DFT results

compound; functional; volume [Å³/atom]; lab value
L12 NbIr3; GGA-PBEsol; 14.6; volume 14.72 Å³/atom (diffraction)